PdPo3Te2 [No. 164] was studied in r2SCAN, where its bandwidth of hyperbolic dispersion equals 0.00 eV, its C* value in CIELAB colour space equals 2, its CIE L* equals 91, its color coordinate a* equals 2, its b* component in CIE L*a*b* color space equals 1 and its lowest of the three principal plasma energies equals 4.65 eV.
TlI-type TlBr was studied in HSE06, where its calculated smallest direct gap equals 2.69 eV. In the lab, TlBr (Pm-3m) shows a smallest direct gap of 3.05 eV (optical).
Within r2SCAN, NbBaS3 [No. 194] is found to have a magnetization M of 0.00 μB per atom.
Ga3MgSr [No. 119] was studied in r2SCAN, where its α_sol (flat surface) equals 42 %, its quasi-static Q_LSPR (−ε_1/ε_2) at 300 nm equals 0.94, its reflectance at 300 nm equals 65 % and its daylight transmittance at a film thickness of 10 nm equals 17 %.
Li5Tl2 [R-3m] was studied in r2SCAN with the coupling to phonons, where its r2SCAN Sommerfeld coefficient equals 8.60 mJ/(mol K²).
Tc2TaGe [No. 225] was studied in r2SCAN, where its magnetization M equals 0.00 μB per atom.
ordered Zr0.5Ti0.5Se2 [No. 10] was studied in r2SCAN+rVV10, where its volumetric mass density equals 5.28 g cm⁻³, its E_coh per atom equals 5.03 eV atom⁻¹ and its density of states at the Fermi energy equals 0.026 per eV per atom.
Within r2SCAN, VAl3O7 [No. 160] is found to have a formation energy of -3.00 eV atom⁻¹.
KAlTe2 [I-42d] was studied in HSE06, where its average volume per atom equals 36.8 Å^3/atom.
Within HSE06, NaLaO3H2 [No. 69] is found to have a calculated band-gap energy of 4.47 eV.
BiAgCs2Br6 double perovskite (gap: HSE06) was studied in the Bethe-Salpeter equation (on r2SCAN's bands, from HSE06's gap), where its energy of the lowest optically active exciton (with E_g from HSE06) equals 2.87 eV.
Within r2SCAN, TiO [No. 225] is found to have a formation energy of -2.51 eV atom⁻¹. Experimentally, TiO (Fm-3m) has a formation enthalpy of -519.7 kJ/mol, or -2.693 eV/atom (cubic, 298 K).
BiCuPt [No. 216] was studied in r2SCAN+rVV10, where its average volume per atom equals 20.3 Å^3/atom.
Within r2SCAN+rVV10, NaZr2H3O3 [R3m] is found to have an average volume per atom of 11.2 Å^3/atom.
GaTeBr [No. 58] was studied in r2SCAN+rVV10, where its calculated band-gap energy equals 2.42 eV.
Within r2SCAN+rVV10, MnSn2F6 [Fmm2] is found to have a highest magnetic moment on any atom of 4.37 Bohr magnetons, a saturation magnetization of 0.00 T and a magnetic energy difference ΔE = E_other − E_FM (lowest-energy other order) of -9 meV per magnetic atom.
Within r2SCAN, Heusler AlTiCu2 is found to have an intrinsic resistivity at 300 K of 15.5 μΩ·cm.
Within r2SCAN+rVV10, ThMgN2 [No. 156] is found to have a formation energy of -1.40 eV atom⁻¹.
Bi2Pd3Se2 [No. 12] was studied in r2SCAN, where its volumetric mass density equals 9.52 g cm⁻³, its energy above the lowest-energy combination of other phases equals -1 meV atom⁻¹, its E_coh per atom equals 3.51 eV atom⁻¹ and its density of states at the Fermi energy equals 0.28 per eV per atom.
Within r2SCAN, KClO3 phase II is found to have a magnetization M of 0.00 μB per atom.
Within HSE06, spodumene (AlLiSi2O6) is found to have a calculated band-gap energy of 7.55 eV.
Within PET-OMat, Reuss's bound at 300 K, on a structure that the potential relaxed and DFT didn't, FeLi2IO6 [No. 148] is found to have a Reuss bulk modulus at room temperature from a machine-learning interatomic potential of 109.8 GPa.
Pt2LuLi [No. 225] was studied in r2SCAN, where its volumetric mass density equals 14.01 g cm⁻³, its energy above the lowest-energy combination of other phases equals 28 meV atom⁻¹, its E_coh per atom equals 5.31 eV atom⁻¹ and its density of states at the Fermi energy equals 0.32 per eV per atom.
sodalite (Al3Na4Si3O12Cl) was studied in r2SCAN+rVV10, where its formation energy equals -2.94 eV atom⁻¹. In the lab, Al3Na4Si3O12Cl (P-43n) shows a formation enthalpy of -13458 kJ/mol for Na8Al6Si6O24Cl2 (sodalite, 298.15 K).
Zr2BTe [No. 194] was studied in r2SCAN, where its average volume per atom equals 19.4 Å^3/atom.
HgAg2I4 [No. 121] was studied in at 0 K, r2SCAN+rVV10, where its max. clamped EO coefficient r_ij equals 11.53 pm/V, its max. n³r^S equals 136.2 pm/V and its maximum clamped electro-optic figure of merit n³r/ε (ε along the field) equals 16.81 pm/V.
CsTlCl2 [Pm] was studied in r2SCAN, where its formation energy equals -1.69 eV atom⁻¹.
Within r2SCAN, GaLa3O6 [No. 36] is found to have a volumetric mass density of 6.12 g cm⁻³, an energy above the lowest-energy combination of other phases of -6 meV atom⁻¹ and an E_coh per atom of 6.51 eV atom⁻¹.
Within r2SCAN+rVV10, Li2HgOBr2 [Cmc21] is found to have an average volume per atom of 20.9 Å^3/atom.
BiSrRbO3 [No. 173] was studied in DD-r2SCANH with spin-orbit coupling, where its calculated band-gap energy equals 5.84 eV.
Sn2Cs3Br9 [No. 156] was studied in r2SCAN+rVV10, where its formation energy equals -1.42 eV atom⁻¹.
CaFe2P2 [I4/mmm] was studied in PBE, where its average volume per atom equals 14.6 Å^3/atom. When it is measured, the volume is 14.84 Å³/atom (diffraction).